Calculated properties

| formula | space group | system | theory | remark | result | lab value |
|---|---|---|---|---|---|---|
| NbCoGe | P4/nmm | - | MACE-MPA-0 (machine-learned potential) | - | formation energy -0.4 eV per atom | - |
| Zr₂RuZn | P4/mmm | on the lattice of Ti2RuZn | r2SCAN+rVV10 | - | computed band gap 0.0 eV | - |
| LuIr | P6₃/mmc | +2.4% uniaxial strain along [0001], other dimensions held | DFT-HSE06 | - | density of states within about 0.2 eV of the Fermi level 0.435 states/eV per atom; mean Fermi velocity 3.756 10⁵ m/s; energy relative to the unstrained cell 7.465 meV/atom; uniaxial stress, positive in tension 4.204 GPa | - |
| WRu₂Ga | P4/mmm | - | WC | - | volume 14 Å³ per atom | - |
| TaNb₂Al | P4/mmm | - | PBEsol+DMFT | - | largest lasting moment of a d shell in the paramagnet 0.086 μB; largest instantaneous moment of a d shell 1.749 μB; mass enhancement of the quasiparticles 1.086 | - |
| NiPt | Pm-3m | on the lattice of NiAl | DFT-r2SCAN | - | net magnetic moment 0.6 μB per atom | unstrained Ni0.5Pt0.5 (alloy, Fm-3m): saturation moment per atom 0.22 μB (average moment per atom) |
| ZrPdAuAl | Imm2 | - | AM05 | doubtful: it includes the strain energy of another functional's geometry | energy of mixing from ZrAu2Al and ZrPd2Al in the Fm-3m structure -4.051 meV/atom | - |
| In₂GaAlAs₄ | R3m | - | SCAN | doubtful: it includes the strain energy of another functional's geometry | formation energy -0.4 eV per atom | - |
| YLuCo₂ | Pm | - | DFT (LDA) | doubtful: it includes the strain energy of another functional's geometry | energy of mixing from YCo and LuCo in the Cmcm structure 2.589 meV/atom | - |
| beta-InSe | P63/mmc | -1% uniaxial strain along [1-100] | PET-OMat-S+D3(BJ) (machine-learned potential) | - | volume 29 Å³ per atom | - |
| ScAgGa | P-6m2 | - | LDA (VWN) | - | density of states within about 0.2 eV of the Fermi level 0.748 states/eV per atom; mean Fermi velocity 4.228 10⁵ m/s | - |
| Ba2AlVO6 | Fm-3m | - | N12 | - | formation energy -2.7 eV per atom | - |
| KN₃ (potassium azide) | P4/mmm | - | HSE06+BSE | - | binding energy of the lowest direct exciton 2.910 eV | - |
| CuNiGe₄ | R-3m | - | SevenNet-l3i5 (machine-learned potential) | - | volume 16 Å³ per atom | - |
| KNbO₃ (potassium metaniobate) | Amm2 | -0.8% biaxial strain in the (010) plane | DFT-HSE06 | - | computed band gap 3.5 eV | - |
| CaNiZn | Imma | - | DFT-r2SCAN | - | density of states within about 0.2 eV of the Fermi level 0.595 states/eV per atom; Drude plasma energy (mean over directions) 4.645 eV; resistivity times mean free path, ρλ (mean over directions) 11.98 10⁻¹⁶ Ω m² | - |
| Ge₅SSe₂Te₂ | R3m | - | DFT-HSE06 | - | volume 24 Å³ per atom | - |
| TeBr₃ | Cm | at 1.5 GPa | r2SCAN+D4 | - | computed band gap 2.3 eV | - |
| BaAgAl₂Si | Imm2 | - | DFT-PBEsol | - | lowest optical phonon at the zone centre (negative if imaginary) 70.74 cm⁻¹; electron-phonon coupling constant λ 0.263; electrons' mean free path at 300 K 11.97 nm | - |
| Hf₂Ge | I4/mcm | - | DFT-r2SCAN | - | lattice constant a 6.607 Å; lattice constant c 5.276 Å; density 12.39 g/cm³; mean distance to the nearest neighbour 2.763 Å; mean distance from Hf to its 15 nearest neighbours 3.204 Å | a = 6.574, c = 5.361 Å (CuAl2 type) |
| InAlBi₂ | P-4m2 | on the lattice of InAlSb2 | DFT-PBEsol | - | computed band gap 0.0 eV | - |
| GaAl₃As₂Sb₂ | Cm | - | PET-OMAD-S (machine-learned potential) | - | elastic Debye temperature 299.1 K | - |
| Ga3Al2N4P | R3m | +0.5% biaxial strain in the (10-10) plane | DFT-HSE06 | - | density of states within about 0.2 eV of the Fermi level 0.049 states/eV per atom; energy relative to the unstrained cell 0.702 meV/atom; mean in-plane stress, positive in tension 1.678 GPa | - |
| B2 RhHf | - | - | HSE12s | without LO-TO splitting | highest zone-center phonon frequency 136 cm⁻¹ | - |